Computed values

Q: What does r2SCAN give for CGeTi2 [R3m, rhombohedral]?
A: The D(E) averaged from about 0.2 eV below to about 0.2 eV above E_F is 0.436 states/eV per atom and the average band velocity magnitude at E_F is 4.654 10⁵ m/s.

Q: What does MS2 give for AlGaIn2Se6 [P1, triclinic] (remark: doubtful: it includes the strain energy of another functional's geometry)?
A: The E_f is -0.7 eV per atom.

Task: estimate the MVS result for GeMgO4Sn2 [I4mm, tetragonal].
Answer: electron band mass 0.73 m0

Task: estimate the LAK result for CsScSe2 [R-3m] (remark: doubtful: it includes the strain energy of another functional's geometry).
Answer: E_f -1.8 eV per atom

Q: What does HISS give for O5SrWZn [C2/c, monoclinic]?
A: The volume is 14 Å3/atom.

Task: estimate the PBEsol+DMFT result for Pd3Zn [Pmmm, orthorhombic].
Answer: maximum long-time d-shell magnetic moment in the paramagnetic phase 0.028 μ_B, highest instantaneous on-site magnetic moment of the d electrons 0.614 μ_B and quasiparticle mass enhancement 1.045

Q: What does r2SCAN give for CaGePt2Si [I4mm, tetragonal]?
A: The D(E) averaged from about 0.2 eV below to about 0.2 eV above E_F is 0.470 states/eV per atom, the isotropically averaged Drude plasma energy is 5.428 eV, the basal-plane Drude plasma energy ħω_p is 5.620 eV, the bare c-axis plasma frequency ω_p,c is 5.022 eV, the ρ_0λ averaged over transport directions is 11.52 10⁻¹⁶ Ω m² and the product of resistivity and electron mean free path in the ab plane is 10.28 10⁻¹⁶ Ω m².

Q: What does HSE06 give for MgY2 [P4/mmm, tetragonal]?
A: The calculated band gap E_g is 0.0 eV.

Q: What does PBEsol+SOC give for CoInMn2 [P4mm, tetragonal]?
A: The net spin moment is 1.9 μ_B/atom.
When CoInMn2 (F-43m) is measured, the saturation moment per atom is 0.475 μB (polycrystal, 5 K, SQUID).

Q: What does r2SCAN+D3(BJ) give for Br (bromine) [R-3m, rhombohedral]?
A: The min. optical phonon freq. at Γ (imag. as negative) is -28.15 cm-1.

Task: estimate the LDA result for BiGeSb3SiZn2 [P1, triclinic].
Answer: D(E) averaged from about 0.2 eV below to about 0.2 eV above E_F 0.019 states/eV per atom

Task: estimate the PET-OMat-S (machine-learned potential) result for In3Pd2 [P-3m1, trigonal] (-2% uniaxial strain along [11-20]).
Answer: volume 21 Å3/atom

Q: What does vdW-DF3-opt1 give for Cl6Cs2HgPb [Fm-3m, cubic]?
A: The E_f is -1.5 eV per atom.

Task: estimate the r2SCAN result for zinc-blende tin carbide [F-43m, cubic].
Answer: polycrystalline transverse sound velocity 3.713 km/s and Debye temperature from elastic constants 484.4 K

Task: estimate the r2SCAN result for AgAlSe2 (silver aluminum selenide) [P3m1, trigonal] (+1.5% uniaxial strain along [1-100]).
Answer: calculated minimum direct energy gap 1.575 eV
Experiment gives unstrained AgAlSe2 (I-42d) a band gap of 2.55 eV.

Task: estimate the HSE06+D3(BJ) result for orthorhombic antimony trisulfide.
Answer: min. optical phonon freq. at Γ (imag. as negative) 29.10 cm-1